Na3AuSe2 (space group R-3c) was studied in r2SCAN+rVV10, where its cell volume per atom equals 25.2 Å3/atom.

Within r²SCAN, Sr2Mg16Ga (space group R3m, rhombohedral) is found to have a cell volume per atom of 25.2 Å3/atom.

Within B3LYP, Ba7TiW8O32 (space group I-4, tetragonal) is found to have a cell volume per atom of 16.9 Å3/atom.

Zr2TaTe6 (space group C2/m, monoclinic) was studied in r2SCAN+rVV10, where its cell volume per atom equals 29.7 Å3/atom.

Hf3Zr2Ge3 (space group P63/mcm, hexagonal) was studied in r²SCAN, where its cell volume per atom equals 19.3 Å3/atom.

Within r²SCAN, LiSr2MgSn2 (space group P21/c, monoclinic) is found to have a cell volume per atom of 29.1 Å3/atom.

Within r²SCAN, KZn4P3 (space group R-3m, rhombohedral) is found to have a cell volume per atom of 19.9 Å3/atom. Experimentally, it has a volume of 20.19 Å³/atom (200 K, diffraction).

Sm2(CN2)3 (space group R-3c, rhombohedral) was studied in r2SCAN+rVV10, where its cell volume per atom equals 17.3 Å3/atom.

Within r²SCAN, Sc4Co7Ge6 (space group Im-3m, cubic) is found to have a cell volume per atom of 14.0 Å3/atom.

Within B3LYP, Au31InS16 (space group R-3m, rhombohedral) is found to have a cell volume per atom of 26.9 Å3/atom.

Within r²SCAN, Mg6AuIn3 (space group P4/mmm, tetragonal) is found to have a cell volume per atom of 21.8 Å3/atom.

Within r2SCAN+rVV10, Sc3PdAl3Ge2 (space group P-62m, hexagonal) is found to have a cell volume per atom of 17.3 Å3/atom.

Within r2SCAN+rVV10, Sr3Be2O5 (space group P21/c, monoclinic) is found to have a cell volume per atom of 13.7 Å3/atom.

Ba16O15Se (space group Im-3m, cubic) was studied in r2SCAN0, where its cell volume per atom equals 22.0 Å3/atom.

La11Au12Bi16As (space group P1) was studied in PBEsol, where its cell volume per atom equals 27.0 Å3/atom.

Ta8Zn (space group I4/mmm, tetragonal) was studied in r²SCAN, where its cell volume per atom equals 17.6 Å3/atom.

La2Ru (space group Pnma, orthorhombic) was studied in r²SCAN, where its cell volume per atom equals 27.9 Å3/atom.

CaTh31 (space group Pm-3m) was studied in PBEsol, where its cell volume per atom equals 30.4 Å3/atom.

CeAgCd (space group P63/mmc, hexagonal) was studied in r²SCAN, where its cell volume per atom equals 23.6 Å3/atom.

MgSb2O6 (space group P42/mnm, tetragonal) was studied in r²SCAN, where its cell volume per atom equals 11.2 Å3/atom. As measured, MgSb2O6 (P42/mnm) has a volume of 10.97 Å³/atom (diffraction).

Within r2SCAN+rVV10, Tb4SnSe3 (space group I4/mmm, tetragonal) is found to have a cell volume per atom of 25.4 Å3/atom.

ordered ZnTe0.2Se0.8 (space group I-4, tetragonal) was studied in r2SCAN+rVV10, where its cell volume per atom equals 23.5 Å3/atom.

Within r2SCAN+rVV10, NdGaTe2 (space group P21/m) is found to have a cell volume per atom of 28.2 Å3/atom.

Within r²SCAN, Er2Cu11Ga6 (space group R-3m, rhombohedral) is found to have a cell volume per atom of 14.2 Å3/atom.